DFT results

Task: estimate the PET-OMat-S (machine-learned potential) result for Ni2GeSi in Pmm2 (+2.4% [100] uniaxial strain).
Answer: V/N 12.4 Å^3/atom

Experimentally, Zr2CS (P63/mmc) has a volume of 15.12 Å³/atom (diffraction).
Q: What does PET-OMAD-S (machine-learned potential) give for Zr2CS MAX phase?
A: The V/N is 15.0 Å^3/atom.